According to SevenNet-0 (machine-learned potential), Y$_2$ScBiO$_6$ (space group R3) has a C$_{44}$ of 52.88 GPa.
According to PBE+D3(BJ), InS (space group P63mc) has an average volume per atom of 26.3 Å3/atom. Experimentally, InS (Pnnm) has a volume of 23.29 Å³/atom (diffraction).
According to LDA+U, tetragonal rutile VO$_2$ (spins alternating (001) planes) has a magnetic moment per atom of 0.00 μB per atom.
At the r2SCAN+rVV10 level, Ga5AlN6 (space group P3m1) shows an average volume per atom of 11.1 Å3/atom.
According to PET-OMat-S (machine-learned potential), In$_2$GaAs$_2$Sb (space group Cm) (+1.6% biaxial strain in the (100) plane) has an average volume per atom of 30.4 Å3/atom.
According to PBEsol, NiAs-type MoN (space group P6$_3$/mmc) (-1.6% biaxial strain in the (11-20) plane) has an average DOS within approximately ±0.2 eV of the Fermi level of 0.448 states/eV per atom, a mean Fermi velocity ⟨v$_F$⟩ of 7.124 10⁵ m/s and an average in-plane stress (tensile positive) of -12.63 GPa.
At the PBE level, CaCo$_4$O$_8$ (space group R-3m) (+2% uniaxial strain along [0001], other dimensions held) shows a max. atomic spin moment m$_s$ of 0.427 Bohr magnetons.
According to PBE0@PBE, MgZn$_6$O$_7$ (space group Cm) has a computed min. direct gap of 3.344 eV.
According to GW (G0W0 from PBE), Be2C (space group Fm-3m) has a computed min. direct gap of 5.268 eV.
At the PBE level, ReO3-type WO$_3$ (+0.75% biaxial strain in the (110) plane) (remark: doubtful) shows an effective mass of electrons of 0.24 mₑ. Experimentally, unstrained WO3 (P21/c) has an electron mass of 0.9 m_e (298 K, approximate value).
At the PBEsol level, CrNbO$_4$ (space group Cmcm) (remark: not the ground state) shows a max. atomic spin moment m$_s$ of 2.739 Bohr magnetons.
At the HSE06@PBE level, defect chalcopyrite HgGa2S4 (space group I-4) (+2% uniaxial strain along [001]) shows a computed energy band gap of 2.67 eV. Measurements on unstrained HgGa2S4 (I-4) find a band gap of 2.79 eV.